Calculated properties

crystal & case & method & mean atomic volume [A^3/atom] & measured \\
\hline
Ag & -3% biaxial strain in the (001) plane & r²SCAN & 17.0 & unstrained Ag (Fm-3m): volume 17.06 Å³/atom (diffraction) \\
GaSb & +0.75% biaxial strain in the (110) plane & PET-OMAD-S (machine-learned potential) & 28.8 & - \\